First-principles data

With r²SCAN, we obtain for the (0001) surface of LaLuO3 (space group R-3) a surface energy of 0.85 J/m².

Calculations on TlLa₁₁Nb₄O₂₈ (space group No. 6) with the Bethe-Salpeter equation (on r2SCAN's bands) yield a binding energy of the lowest singlet exciton by the Bethe-Salpeter equation of 0.623 eV, a total oscillator strength of the first bright exciton of 0.17 per nm³, a best-polarised oscillator strength of the first bright exciton of 0.5 per nm³ and a height of the lowest singlet exciton above the lowest triplet of 548.3 meV.

With r²SCAN, we obtain for CuInSi₂P₄ (space group No. 82) an energy of formation of -0.30 eV per atom.

With r²SCAN, we obtain for GdV₃O₆ (space group No. 62) an energy of formation of -2.94 eV per atom.

With r2SCAN+rVV10, we obtain for LaCuTeS (space group No. 14) (elements: metals) (remark: another defect is cheaper) an energy of the cheapest swap of two unlike atoms of 4.45 eV.

Calculations on TiGaAlGe (space group No. 129) with LDA yield a density of 6.07 g/cm³, an energy above competing phases of 46 meV/atom and a states at Fermi level of 0.40 per eV per atom.

With r2SCAN+rVV10, we obtain for TaCu₃Po₄ (100) (space group No. 215) an ionization potential of 4.23 eV.

Calculations on Ca₃SbO (space group No. 221) with r2SCAN+rVV10 yield a volume of 21.6 Å³ per atom.

With r2SCAN+U, we obtain for LiMnPO4 (space group Cmcm) a volume of 10.4 Å³ per atom. Experiment gives LiMnPO4 (Pnma) a volume of 10.81 Å³/atom (diffraction).

Calculations on MoTe₂O₇ (space group No. 14) with HSE06 yield a calculated least direct gap of 4.06 eV and a calculated band gap with spin-orbit coupling of 3.96 eV.

Calculations on Cs₁₁InNb₄Te₄S₁₂ (space group No. 1) with HSE06 yield a calculated least direct gap of 2.38 eV.

Calculations on BaHg (211) (space group No. 221) with r²SCAN yield a surface energy of 0.50 J/m².

Calculations on V₃Re₄N₅ (space group No. 187) with PBEsol yield a net moment of 0.00 μB per atom.

With PBEsol, we obtain for CsBa₆TiRu₄O₁₈ (space group No. 164) (face: (0 0 1)) a share of the equilibrium shape on {001} of 59 %.

Calculations on the (10-17) surface of CsLa2Y2Te5 (space group R-3m) with r2SCAN+rVV10 yield a work function of 2.62 eV.

With r²SCAN, we obtain for Ti₁₂O₂₃(O₂) (space group No. 8) a volume of 11.2 Å³ per atom.

With r2SCAN+U+rVV10, we obtain for KNiP3O9 (space group R3) (remark: the magnetic order is undecided) a net moment of 0.14 μB per atom.

Calculations on actinium(III) oxide (space group No. 206) with HSE06 yield a volume of 20.4 Å³ per atom. When Ac2O3 (P-3m1) is measured, the volume is 18.16 Å³/atom (diffraction).

Calculations on SrB2O4 (space group Pbcn) with r²SCAN yield a volume of 12.3 Å³ per atom. Measurements on it find a volume of 12.26 Å³/atom (293 K, diffraction).

Calculations on the (11-1) surface of BiTeSe4 (space group P2/m) with optB86b-vdW yield a work function of 5.08 eV.

With r²SCAN, we obtain for RbTi₃N₄ (space group No. 14) a volume of 16.1 Å³ per atom.

With r2SCAN+U, we obtain for Co₂ScAl₃O₈ (space group No. 212) a shear modulus of 92 GPa and a Young's modulus of 239 GPa.

With r²SCAN, we obtain for Zr6AlGe (space group Fm-3m) a volume of 20.6 Å³ per atom.

Calculations on BiGe₃Te₄ (space group No. 6) with optB86b-vdW yield an energy of formation of -0.04 eV per atom.